{"compound": "YNiP2", "space_group": "I-4m2", "method": "r²SCAN", "remark": "without LO-TO splitting", "highest optical phonon frequency at Γ [cm-1]": 369}
{"compound": "CuAuZnPbSe4", "space_group": "I-4", "method": "GGA-PBEsol", "remark": "without LO-TO splitting", "highest optical phonon frequency at Γ [cm-1]": 208}
{"compound": "ordered Pt2Ge0.5Si0.5", "space_group": "P4mm", "method": "PET-OMat-S (machine-learned potential)", "remark": "without LO-TO splitting", "highest optical phonon frequency at Γ [cm-1]": 441}
{"compound": "anticotunnite lithia", "system": "+1.2% biaxial strain in the (001) plane", "measured": "unstrained Li2O (antifluorite, Fm-3m): highest zone-centre phonon = 520 cm⁻¹ (powder, Raman spectroscopy)", "method": "r²SCAN+D3(BJ)-ATM", "remark": "without LO-TO splitting", "highest optical phonon frequency at Γ [cm-1]": 691}
{"compound": "Cu6SnMoSe4S4", "space_group": "Imm2", "method": "PET-MAD-S 1.6 (machine-learned potential)", "remark": "without LO-TO splitting", "highest optical phonon frequency at Γ [cm-1]": 411}
{"compound": "LaNiGa3", "space_group": "I4mm", "method": "HSE06", "remark": "without LO-TO splitting", "highest optical phonon frequency at Γ [cm-1]": 235}
{"compound": "Ba2TiSnS6", "space_group": "Fm-3m", "method": "HSE06", "remark": "without LO-TO splitting", "highest optical phonon frequency at Γ [cm-1]": 432}
{"compound": "RuCuGa", "space_group": "P4/nmm", "method": "GGA-PBEsol", "remark": "without LO-TO splitting", "highest optical phonon frequency at Γ [cm-1]": 255}
{"compound": "Al4NAs2Bi", "space_group": "I-4", "method": "r²SCAN", "remark": "without LO-TO splitting", "highest optical phonon frequency at Γ [cm-1]": 548}
{"compound": "NiAs-type IrSb", "method": "MACE-MPA-0 (machine-learned potential)", "remark": "without LO-TO splitting", "highest optical phonon frequency at Γ [cm-1]": 172}
{"compound": "1T-TiS2", "space_group": "P-3m1", "system": "+3.6% shear strain between [1-100] and [11-20]", "method": "LDA", "remark": "without LO-TO splitting", "highest optical phonon frequency at Γ [cm-1]": 385}
{"compound": "Hg5S4Se", "space_group": "I-4", "method": "PET-OMAD-S (machine-learned potential)", "remark": "without LO-TO splitting", "highest optical phonon frequency at Γ [cm-1]": 273}
{"compound": "Pt3S2Se4", "space_group": "P-3m1", "method": "rVV10", "remark": "without LO-TO splitting", "highest optical phonon frequency at Γ [cm-1]": 298}
{"compound": "ordered In0.75Al0.25Sb0.5As0.5", "space_group": "R3m", "system": "+1.2% biaxial strain in the (0001) plane", "method": "GGA-PBEsol", "remark": "without LO-TO splitting", "highest optical phonon frequency at Γ [cm-1]": 333}
{"compound": "ZrSeH2", "space_group": "R3m", "method": "MACE-MPA-0 (machine-learned potential)", "remark": "without LO-TO splitting", "highest optical phonon frequency at Γ [cm-1]": 1143}
{"compound": "Ta2Nb3C2N3", "space_group": "P-6m2", "method": "GGA-PBEsol", "remark": "without LO-TO splitting", "highest optical phonon frequency at Γ [cm-1]": 696}
{"compound": "K3VO4 (tripotassium vanadate)", "space_group": "I-42m", "method": "r²SCAN", "remark": "without LO-TO splitting", "highest optical phonon frequency at Γ [cm-1]": 830}
{"compound": "CuNiGe3O8", "space_group": "Cm", "system": "-1.5% biaxial strain in the (100) plane", "method": "PET-OMat-S (machine-learned potential)", "remark": "without LO-TO splitting", "highest optical phonon frequency at Γ [cm-1]": 711}
{"compound": "Cu7Ge", "space_group": "Fm-3m", "method": "AM05", "remark": "without LO-TO splitting", "highest optical phonon frequency at Γ [cm-1]": 295}
{"compound": "Ir2ZnSi", "space_group": "P4/mmm", "method": "HSE06", "remark": "without LO-TO splitting", "highest optical phonon frequency at Γ [cm-1]": 427}
{"compound": "Ba2SrPbPt2O6", "space_group": "Cm", "system": "+0.8% biaxial strain in the (010) plane", "method": "GGA-PBEsol", "remark": "without LO-TO splitting", "highest optical phonon frequency at Γ [cm-1]": 616}
{"compound": "I8BrCl3", "space_group": "P1", "system": "-2.25% biaxial strain in the (100) plane", "method": "rVV10", "remark": "without LO-TO splitting", "highest optical phonon frequency at Γ [cm-1]": 287}
{"compound": "ordered In0.5Al0.5Se", "space_group": "C2/m", "method": "GGA-PBEsol", "remark": "without LO-TO splitting", "highest optical phonon frequency at Γ [cm-1]": 434}
{"compound": "LuAgSSe", "space_group": "R-3m", "system": "-3% biaxial strain in the (11-20) plane", "method": "GGA-PBEsol", "remark": "without LO-TO splitting", "highest optical phonon frequency at Γ [cm-1]": 308}